{"compound": "Lu₃Ru₂", "space_group": "P6₃/m", "method": "DFT (PBE)", "volume [Å³/atom]": 22.4}
{"compound": "zinc-blende tin monocarbide", "space_group": "F4̄3m", "system": "+1.6% uniaxial strain along [110]", "method": "PET-MAD-S 1.6 (machine-learned potential)", "volume [Å³/atom]": 16.2}
{"compound": "Sn", "space_group": "Pm-3m", "method": "SevenNet-l3i5 (machine-learned potential)", "volume [Å³/atom]": 29.5, "expt.": "Sn (I41/amd): volume = 27.06 Å³/atom (298 K, diffraction)"}
{"compound": "CuAu-ordered InGaSb₂", "method": "r2SCAN meta-GGA", "volume [Å³/atom]": 32.0}